DFT results

1. SnRb4S4 in #218: HSE06 cell volume per atom 34.8 Å³ per atom; vs experiment: volume = 33.81 Å³/atom (294 K, diffraction)